- ordered HgSe0.25Te0.75 (space group R3m), -4.5% biaxial (0001) strain at constant perpendicular cell length: PBEsol mean distance to the closest neighbouring atom 2.677 Å, shortest bond length from Se to its first coordination sphere 2.584 Å, largest Se–ligand distance in the first coordination shell 2.630 Å
- ordered PtSi0.25Ge0.75 (space group Pm), -0.5% (010) biaxial strain: PBEsol unit cell dimension a 5.680 Å, b 3.693 Å, lattice parameter c 6.027 Å, D_calc 13.48 g cm⁻³, mean distance to the closest neighbouring atom 2.462 Å, shortest bond length from Si to its first coordination sphere 2.398 Å
- P-AuBr, -2.4% (001) biaxial strain: LDA (remark: doubtful) hole effective mass (harmonic mean over directions) 0.550 m0
- AuAlHf2O6 (space group Pmm2), under 5 GPa pressure: PBEsol volume 12.7 Å³ per atom
- NiAg2O4 (space group I4_1/a): PET-OMAD-S (machine-learned potential) wavenumber of the lowest-lying optical phonon at the Brillouin zone centre (negative if imaginary) 113.2 1/cm
- SiGe5P8 (space group Pm), at 2 GPa: r²SCAN calculated band gap 0.00 eV
- GeSiSb2O (space group Cc): PBEsol mean bond length between the Sb site and its 3 nearest neighbours 2.654 Å
- MgGeO3 (space group P4mm), under 0.5 GPa pressure: revPBE+D3(BJ) CBM effective mass 0.25 m0
- HfZrCN (space group P4/mmm): PBEsol elastic modulus C13 107.1 GPa, elastic modulus C33 576.0 GPa, elastic modulus C44 173.3 GPa, VRH Poisson's ratio 0.203, polycrystalline P-wave velocity 7.166 km/s, polycrystalline transverse sound velocity 4.373 km/s
- SnPb3Se3Te (space group Pm): SCAN (remark: doubtful: it includes the strain energy of another functional's geometry) enthalpy of formation -0.45 eV per atom
- ScSi2TaO8 (space group I-4): MACE-MPA-0 (machine-learned potential) wavenumber of the lowest-lying optical phonon at the Brillouin zone centre (negative if imaginary) 175.5 1/cm
- LuScSi2O7 (space group C2), shear strain of +1.8% between the [010] and [001] directions: PBEsol (remark: doubtful) hole effective mass (harmonic mean over directions) 3.011 m0
- InS (space group I4/mcm): PBEsol volume 23.9 Å³ per atom [measured: InS (Pnnm): volume = 23.29 Å³/atom (diffraction)]
- C (space group Fd-3m), -1.5% (001) biaxial strain: GW (G0W0@PBE) calculated band gap 5.29 eV [measured: unstrained C (diamond, Fd-3m): band gap = 5.4 eV (0 K)]
- NbSiC2 (space group P-4m2): PBE volume 12.5 Å³ per atom
- Ag2P (space group P6/mmm): PBE+D3(BJ) volume 17.2 Å³ per atom
- AgLi2CuS2 (space group P-6m2): PBEsol volume 15.6 Å³ per atom
- K3BaSe2I (space group P4/mmm): optB88-vdW calculated minimum direct band gap 0.725 eV
- NbBi (space group I4_1md), -1.6% (001) biaxial strain: PET-MAD-S 1.6 (machine-learned potential) (remark: without LO-TO splitting) highest optical phonon frequency at Γ 233 1/cm
- InAlNAs (space group R3m): WC calculated band gap 0.00 eV
- TaNbAsP (space group Cm), -2.25% (010) biaxial strain: PBE largest As–ligand distance in the first coordination shell 2.616 Å, ε⊥ (normal to the (010) plane) 2.171 %
- CsW3O9 (space group P6/mmm), uniaxial [0001] strain of +1%, laterally clamped: PBE density of states within about 0.4 eV of the Fermi energy 0.123 states/eV per atom
- GaInN2 (space group Pm): PBEsol calculated minimum direct band gap 0.714 eV [measured: In0.5Ga0.5N (alloy, wurtzite, P63mc): band gap = 1.75 eV (film, 295 K, optical absorption)]
- zinc-blende TaC: PBE volume 13.9 Å³ per atom [measured: TaC (Fm-3m): volume = 11.04 Å³/atom (diffraction)]